Computed values

| compound | space group | system | theory | remark | result | expt. |
|---|---|---|---|---|---|---|
| gaseous TiCl4(SMe2)⁻ | - | doublet, anion of: tetrachloro(dimethyl sulfide)titanium | ωB97X-D3(BJ) | - | largest Cl-Ti-S angle 174 degrees | - |
| substitutional Co on the Mo site in freestanding 2H-MoSe<sub>2</sub> monolayer | - | - | HSE | such sites, shapes and spins missed their lab check | net spin moment (charge +2) 1 μB; distance from the Co atom to its nearest neighbour, Se (charge +2) 2.37 Å; Bader charge of the Co atom (charge +2) 0.44 e; distance from the Co atom to its nearest neighbour, Se (charge +1) 2.40 Å; Bader charge of the Co atom (charge +1) 0.53 e; distance from the Co atom to its nearest neighbour, Se (charge 0) 2.43 Å | - |
| hydroxylated α-cristobalite SiO<sub>2</sub>(101) (4.9 OH/nm², single silanols) | - | etch step (*O)2TiF2 + HCl(g) → (*O)TiClF2 + *OH (HCl breaking the Ti-O back bond; once the site has reacted with 1 HF; Ti in place of the reacting Si atom; the site also has a dative bond to *OH), A<sub>cell</sub> = 1.63 nm² | RPBE//r²SCAN+rVV10 | not checked against measurements | adsorption energy before reaction (negative if bound) -0.10 eV; reaction energy (from the separated reactants to the product) 0.31 eV | - |
| ScPt<sub>2</sub>In | #225 | r2SCAN lattice parameters and atomic positions | LAK | the lattice has imaginary phonons at 295 K in one or more functionals | ballistic conductance per area (across the (001) plane) 0.722 ×10¹⁵ S/m²; ballistic conductance per area (across the (110) plane) 0.796 ×10¹⁵ S/m²; ballistic conductance per area (across the (111) plane) 0.844 ×10¹⁵ S/m² | - |
| gaseous Nb(SiH3)F4 | - | name: tetrafluoro(silyl)niobium | ωB97X-D3(BJ) | - | Nb-Si distance 2.607 Å; shortest Nb-F distance (center to ligand) 1.842 Å; longest Nb-F distance (center to ligand) 1.870 Å; smallest F-Nb-F angle 93 degrees; largest F-Nb-F angle 163 degrees; smallest F-Nb-Si angle 79 degrees | - |
| nitrogen substituting for oxygen in amorphous InGaZnO<sub>4</sub> with a low density of 5.53 g/cm³ | - | fourfold O site in the pristine host, with Ga at 1.83 Å, Zn at 1.98 and 2.49 Å, and In at 2.16 Å | HSE | a learned potential made the glass; not checked against measurements, and a related check on crystals missed; one site in one model | reaction energy of filling the O vacancy (negative if favourable) (from ½N2, charge 0 when empty and -1 when filled, Fermi level at the conduction band minimum) -0.01 eV; reaction energy of filling the O vacancy (negative if favourable) (from ½N2, charge +2 when empty and -1 when filled, Fermi level at the conduction band minimum) -0.98 eV | - |
| cobalt aluminide | #221 | interstitial chlorine diffusion, Cl surrounded by 2 Co and 3 Al at the rate-determining saddle point for three-dimensional diffusion | r²SCAN | run without spin, though r2SCAN would give the crystal moments; rough, from a coarse k-mesh | relaxation volume 25.7 Å³ | - |
| β-gallium(III) oxide | - | gallium self-interstitial, charge +2, spin 1/2, about Cs symmetry, nucleus: Ga with 4 O at 1.86 to 2.00 Å and 1 Ga at 2.49 Å, part of the defect, 2.49 Å from the atom with the most spin | HSE | this charge is never the stable one; the isotropic part lacks core polarization | principal ⁶⁹Ga hyperfine value (smallest in size) 871 MHz; principal ⁶⁹Ga hyperfine value (middle in size) 878 MHz; principal ⁶⁹Ga hyperfine value (largest in size) 1016 MHz | - |
| isolated neutral Be–V atom pair | - | lowest state found, impact parameter b = 0, vs. E<sub>cm</sub> | scalar-relativistic PBE0 | not checked against measurements | distance of closest approach (at 1000 eV) 0.285 Å; distance of closest approach (at 3000 eV) 0.1658 Å | - |
| dissociation of adsorbed CHCHCHCH into adsorbed CHCHCHC and H on Mo(110) | - | - | rev-vdW-DF2 | - | C-H distance in the transition state (breaking bond) 1.53 Å; magnitude of the transition state's imaginary frequency (rigid slab) 1038 cm-1; net Bader charge on the adsorbate in the transition state -1.73 e; zero-point correction to the forward barrier -0.13 eV | - |
| the gas-phase ion-pair formation e⁻ + SiCl2(NEt2) → SiCl2⁻ + NEt2⁺ (rearranged) + e⁻ | - | - | r²SCAN-D4//ωB97X-D3(BJ) | not checked against measurements | thermochemical threshold energy at 0 K 6.22 eV | - |
| Hf in place of one Ir atom 2.2 Å below the stepped Ir(211) surface | - | - | RPBE on rescaled rev-vdW-DF2 geometries | the same calculation in rev-vdW-DF2 missed its lab check on pure metals | substitution energy (Hf taken from solid Hf, Ir returned to solid Ir) -2.72 eV; segregation energy (from the like site 4.6 Å deep, negative if this site is favored) -0.58 eV | - |
| wurtzite zinc(II) oxide | - | nitrogen in an interstitial position, q = +2, S = 1/2, approximate Cs symmetry | r²SCAN on HSE06 geometries | this charge is never the stable one | net spin on all the N atoms 0.64 electrons; net spin on all the O atoms 0.32 electrons; net spin on all the Zn atoms 0.03 electrons | - |
| tantalum nickel sulfide | #63 | c > b > a | r²SCAN | without dispersion, so weakly bound layers or chains may lie too far apart | lattice constant a 3.430 Å; lattice constant b 12.761 Å; lattice constant c 15.166 Å | a = 3.415, b = 12.146, c = 15.097 Å (orthorhombic, earlier experimental structure determination, on the paper's own axes) |
| amorphous HfO2 | - | reaction Hf-O + H2 → Hf-H + H-O of one molecule with one Hf-O bond, at one 2.17 Å bond picked as typical, with the attacked Hf bonded to 7 O, and the leaving O to 4 Hf at angles of 101°, 106° and 130° to the bond | PBE0-D3(BJ) on r²SCAN+rVV10 geometries | not checked against measurements; a learned potential made the glass; the search is unsure in glasses with a metal | energy of the molecule beside the bond before it reacts (relative to the free gas and the empty glass) 0.30 eV | - |
| gaseous Si(vinyl)Cl3⁻ | - | doublet, anion of: trichloro(vinyl)silane | ωB97X-D3(BJ) | - | Si-C distance (center to ligand) 1.884 Å; shortest Si-Cl distance (center to ligand) 2.121 Å; longest Si-Cl distance (center to ligand) 2.282 Å; smallest C-Si-Cl angle 94 degrees; largest C-Si-Cl angle 104 degrees; smallest Cl-Si-Cl angle 97 degrees | - |